DFT results

Within r²SCAN, SnGe in P-3m1 is found to have a density of states within about 0.2 eV of the Fermi level of 0.182 states/eV per atom and a mean Fermi velocity of 4.374 10⁵ m/s.

Within LDA (VWN), HfMoVC2 in R3m is found to have a density of states within about 0.2 eV of the Fermi level of 0.318 states/eV per atom.

Within GGA-PBE, AlAg in P4/nmm (on the lattice of TiAg) is found to have a density of states within about 0.2 eV of the Fermi level of 0.399 states/eV per atom and a mean Fermi velocity of 9.049 10⁵ m/s.

BaRh2P2 in I4/mmm was studied in GGA-PBEsol, where its density of states within about 0.2 eV of the Fermi level equals 0.621 states/eV per atom, its Drude plasma energy (mean over directions) equals 4.286 eV, its Drude plasma energy (in the basal plane) equals 4.401 eV, its Drude plasma energy (along c) equals 4.047 eV, its resistivity times mean free path, ρλ (mean over directions) equals 13.62 10⁻¹⁶ Ω m² and its resistivity times mean free path, ρλ (in the basal plane) equals 12.66 10⁻¹⁶ Ω m².

SrZn2Sb2 in P-3m1 (+3% biaxial strain in the (0001) plane) was studied in r²SCAN (remark: doubtful), where its density of states within about 0.2 eV of the Fermi level equals 0.041 states/eV per atom.

KBi2 in Fd-3m was studied in optB88-vdW (remark: doubtful), where its density of states within about 0.2 eV of the Fermi level equals 0.316 states/eV per atom.

tetragonal Ge1 Hf2 in No. 140 (under biaxial strain of +1.2% in the (001) plane) was studied in BLYP (remark: doubtful: the k-mesh, or the interpolation on it, may be too coarse), where its density of states within about 0.2 eV of the Fermi level equals 0.395 states/eV per atom.

Within GGA-PBEsol, Hf2TiC3 in P-3m1 (on the lattice of Ta2TiC3) is found to have a density of states within about 0.2 eV of the Fermi level of 0.141 states/eV per atom, a Drude plasma energy (mean over directions) of 3.585 eV, a Drude plasma energy (in the basal plane) of 3.518 eV, a Drude plasma energy (along c) of 3.715 eV, a resistivity times mean free path, ρλ (mean over directions) of 26.27 10⁻¹⁶ Ω m² and a resistivity times mean free path, ρλ (in the basal plane) of 27.76 10⁻¹⁶ Ω m².

Ti in P6/mmm was studied in WC, where its density of states within about 0.2 eV of the Fermi level equals 0.971 states/eV per atom and its mean Fermi velocity equals 2.299 10⁵ m/s.

Measurements on TaB2 (P6/mmm) find a shear modulus of 228 GPa (powder) and a Young's modulus of 550 GPa. hexagonal tantalum diboride was studied in GGA-PBEsol, where its density of states within about 0.2 eV of the Fermi level equals 0.322 states/eV per atom, its mean Fermi velocity equals 8.923 10⁵ m/s, its shear modulus (Hill average) equals 214.4 GPa, its Young's modulus (Hill average) equals 525.7 GPa, its elastic constant C11 equals 627.5 GPa and its elastic constant C12 equals 151.0 GPa.

Within GGA-PBE, trigonal Nb2 Si1 in No. 164 is found to have a density of states within about 0.2 eV of the Fermi level of 0.534 states/eV per atom and a mean Fermi velocity of 5.459 10⁵ m/s.

Experimentally, C2 Hf1 Ta1 (alloy, Fm-3m) has a Young's modulus of 549 GPa (95.7% dense). Within GGA-PBEsol, tetragonal C2 Hf1 Ta1 in No. 123 is found to have a density of states within about 0.2 eV of the Fermi level of 0.268 states/eV per atom, a mean Fermi velocity of 7.897 10⁵ m/s, a shear modulus (Hill average) of 222.7 GPa, a Young's modulus (Hill average) of 534.4 GPa, an elastic constant C11 of 574.3 GPa and an elastic constant C12 of 195.6 GPa.

Experiment gives ZrN (Fm-3m) a plasma energy of 7.35 eV (film, 295 K, Drude-Lorentz fit to published optical spectra). Within r²SCAN, B1 zirconium nitride (external pressure of 7.5 GPa) is found to have a density of states within about 0.2 eV of the Fermi level of 0.314 states/eV per atom, a mean Fermi velocity of 10.72 10⁵ m/s, a Drude plasma energy (mean over directions) of 9.099 eV and a resistivity times mean free path, ρλ (mean over directions) of 6.551 10⁻¹⁶ Ω m².

TaNbSi4 in P4/mmm was studied in optB88-vdW, where its density of states within about 0.2 eV of the Fermi level equals 0.283 states/eV per atom.

Within GGA-PBE, rhombohedral Sc2C (discandium carbide) in No. 166 is found to have a density of states within about 0.2 eV of the Fermi level of 0.803 states/eV per atom and a mean Fermi velocity of 1.871 10⁵ m/s.

Within optB88-vdW, orthorhombic Pd2 V1 in No. 71 (using the TaPd2 cell parameters) is found to have a density of states within about 0.2 eV of the Fermi level of 1.030 states/eV per atom and a mean Fermi velocity of 3.214 10⁵ m/s.

Within GGA-PBE, tetragonal Al1 Hf1 N3 Zr1 in No. 107 is found to have a density of states within about 0.2 eV of the Fermi level of 0.189 states/eV per atom.

AgMo in P4/nmm was studied in DFT-LDA, where its density of states within about 0.2 eV of the Fermi level equals 0.754 states/eV per atom and its mean Fermi velocity equals 4.063 10⁵ m/s.

Within GGA-PBE, trigonal N2 Nb1 Ta1 in No. 164 is found to have a density of states within about 0.2 eV of the Fermi level of 0.181 states/eV per atom.

RhCuAg2 in P4/mmm was studied in WC, where its density of states within about 0.2 eV of the Fermi level equals 0.838 states/eV per atom, its mean Fermi velocity equals 3.814 10⁵ m/s, its spin polarisation near the Fermi level equals -26.93 % and its largest spin moment on one atom equals 0.377 μB.

AlWCN in P3m1 was studied in optB86b-vdW, where its density of states within about 0.2 eV of the Fermi level equals 0.248 states/eV per atom and its mean Fermi velocity equals 3.945 10⁵ m/s.

Within GGA-PBEsol, rhombohedral MgGeAs2 (magnesium germanium arsenide) in No. 166 is found to have a density of states within about 0.2 eV of the Fermi level of 0.539 states/eV per atom and a mean Fermi velocity of 6.462 10⁵ m/s.

Within DFT-LDA, LiPt3 in Pm-3m (on the lattice of LiAu3) is found to have a density of states within about 0.2 eV of the Fermi level of 0.692 states/eV per atom and a mean Fermi velocity of 4.500 10⁵ m/s.

Within GGA-PBEsol, L10 AuCu is found to have a density of states within about 0.2 eV of the Fermi level of 0.308 states/eV per atom, a mean Fermi velocity of 10.67 10⁵ m/s, a Drude plasma energy (mean over directions) of 8.259 eV, a Drude plasma energy (in the basal plane) of 8.211 eV, a Drude plasma energy (along c) of 8.353 eV and a resistivity times mean free path, ρλ (mean over directions) of 8.230 10⁻¹⁶ Ω m².